Within PBE+D3(BJ), BiSbSe₂Te (space group C2/m) (uniaxial [001] strain of -3%) is found to have a cell length a of 19.62 angstrom, a lattice constant b of 4.208 angstrom, a lattice constant c of 7.018 angstrom, a density of 7.133 g/cc, an average nearest-neighbour interatomic distance of 2.877 angstrom and a shortest Te–neighbor distance in the first coordination shell of 3.159 angstrom.
Within GGA-PBEsol, Nb₂Ba₄O₉ (space group P6₃/m) ((0001) in-plane biaxial strain of +2.4%) is found to have a cell length a of 6.198 angstrom, a lattice constant c of 16.07 angstrom, a density of 5.461 g/cc, an average nearest-neighbour interatomic distance of 2.155 angstrom, a shortest O–neighbor distance in the first coordination shell of 1.894 angstrom and a maximum distance from O to its first-shell neighbors of 2.163 angstrom.
MoHfCN (space group P6̄) (external pressure of 4 GPa) was studied in r²SCAN, where its cell length a equals 5.269 angstrom, its lattice constant c equals 5.843 angstrom, its density equals 10.65 g/cc, its average nearest-neighbour interatomic distance equals 2.089 angstrom, its shortest N–neighbor distance in the first coordination shell equals 2.105 angstrom and its maximum distance from N to its first-shell neighbors equals 2.198 angstrom.
Within r²SCAN, Ni8GeSi7 (space group Pm) (-1.5% biaxial strain in the (100) plane) is found to have a cell length a of 5.244 angstrom, a lattice constant b of 3.278 angstrom, a lattice constant c of 11.05 angstrom, a density of 6.460 g/cc, an average nearest-neighbour interatomic distance of 2.268 angstrom and a shortest Ni–neighbor distance in the first coordination shell of 2.256 angstrom.
Within GGA-PBEsol, CsCl-type TlBr (space group Pm-3m) is found to have a cell length a of 3.908 angstrom, a density of 7.909 g/cc and an average nearest-neighbour interatomic distance of 3.384 angstrom. Measurements on it find a = 3.97 Å (cubic) and a density of 7.56 g/cm³ (CsCl type).
Cd₂OTe (space group P3m1) (external pressure of 2 GPa) was studied in GGA-PBE, where its cell length a equals 4.005 angstrom, its lattice constant c equals 7.023 angstrom, its density equals 6.270 g/cc, its average nearest-neighbour interatomic distance equals 2.369 angstrom, its shortest Te–neighbor distance in the first coordination shell equals 2.769 angstrom and its maximum distance from Te to its first-shell neighbors equals 2.865 angstrom.
Within GGA-PBEsol, Ti₂PbBaO₆ (space group P4/mmm) (external pressure of 5 GPa) is found to have a cell length a of 3.915 angstrom, a lattice constant c of 7.819 angstrom, a density of 7.430 g/cc, an average nearest-neighbour interatomic distance of 2.112 angstrom, a shortest Ti–neighbor distance in the first coordination shell of 1.933 angstrom and a maximum distance from Ti to its first-shell neighbors of 1.977 angstrom.
tetragonal K2SnCl6 (space group P4/mnc) (+1.5% uniaxial strain along [001]) was studied in r²SCAN, where its cell length a equals 6.937 angstrom, its lattice constant c equals 10.48 angstrom, its density equals 2.698 g/cc, its average nearest-neighbour interatomic distance equals 2.634 angstrom, its shortest Sn–neighbor distance in the first coordination shell equals 2.440 angstrom and its maximum distance from Sn to its first-shell neighbors equals 2.464 angstrom. Measurements on unstrained K2SnCl6 (Fm-3m) find a density of 2.687 g/cm³ (specific gravity). Measurements on unstrained K2SnCl6 (P4/mnc) find a = 7.058, c = 9.978 Å (diffraction).
Within PBE+U, Co₂Bi₂K₂O₇ (space group C2/m) is found to have a cell length a of 10.19 angstrom, a lattice constant b of 6.041 angstrom, a lattice constant c of 8.349 angstrom and a conventional-cell β of 92.50 degrees.
Within GGA-PBEsol, GaInAl₂O₆ (space group R3) (uniaxial [112̄0] strain of +0.8%) is found to have a cell length a of 5.021 angstrom, a lattice constant c of 13.32 angstrom, a density of 5.701 g/cc, an average nearest-neighbour interatomic distance of 1.912 angstrom, a shortest In–neighbor distance in the first coordination shell of 2.073 angstrom and a maximum distance from In to its first-shell neighbors of 2.298 angstrom.
Zr₃C₂ (space group P6₃/mmc) (external pressure of 8 GPa) was studied in GGA-PBEsol, where its cell length a equals 3.246 angstrom, its lattice constant c equals 16.05 angstrom, its density equals 6.750 g/cc, its average nearest-neighbour interatomic distance equals 2.234 angstrom, its shortest C–neighbor distance in the first coordination shell equals 2.210 angstrom and its maximum distance from C to its first-shell neighbors equals 2.332 angstrom.
Co₉VTiHf (space group R3m) was studied in GGA-PBE, where its cell length a equals 5.137 angstrom and its lattice constant c equals 18.74 angstrom.